Compound	Space group	System	Method	Calculated minimum vertical band gap [eV]	measured
cubic BaZrO3	Pm-3m	+0.8% biaxial strain in the (110) plane	HSE06@PBE	5.133	unstrained BaZrO3 (cubic perovskite, Pm-3m): smallest direct gap 4.89 eV (UV-visible transmittance)
BaSiN2	R3m	lattice fixed to that of PbSiN2	rSCAN	0.784	unstrained BaSiN2 (Cmce): optical gap 4.1 eV (roughly, at an unstated temperature)
powellite (CaMoO4)	-	-	DFT-LDA	3.170	band gap 4.76 eV (single crystal, optical absorption edge)
Si2GeO6	C2	+1.5% biaxial strain in the (001) plane	GGA-PBEsol	4.646	-
CO2	P6_422	-	HSE06@PBE	8.803	-
kochkarite (PbBi4Te7)	P-3m1	-	optB86b-vdW	0.318	band gap 0.2 eV
ordered Sc0.5In0.5N	P4/mmm	-	r2SCAN0	3.176	-
MoS2	-	sheet	revPBE	1.811	-
BaSrTiSnO6	Pmmm	-	r2SCAN0	5.465	-
Li5FBr4	I4/mmm	-	r2SCAN+D3(BJ)	4.494	-
InP	-	-	HSE06@PBE	1.377	band gap 1.34 eV (zincblende, 300 K, direct)
TiWO5	Pmn2_1	-	GGA-PBE	1.873	-
zinc-blende ZnS	F-43m	-	GW (G₀W₀@LDA)	3.465	band gap 3.54 eV (zincblende, 300 K, direct)
Zn3S2Se	P3m1	under biaxial strain of +3.6% in the (0001) plane, other dimensions fixed	HSE06@PBE	2.326	-
ordered PbSe0.5Te0.5	R-3m	+1% (0001) biaxial strain	PBEsol0	1.546	unstrained PbSe0.5Te0.5 (alloy, Fm-3m): band gap 0.3 eV (300 K, optical gap)
In2Ga2Se3Te	P3m1	-1.6% (0001) biaxial strain	PBE+D3	0.565	-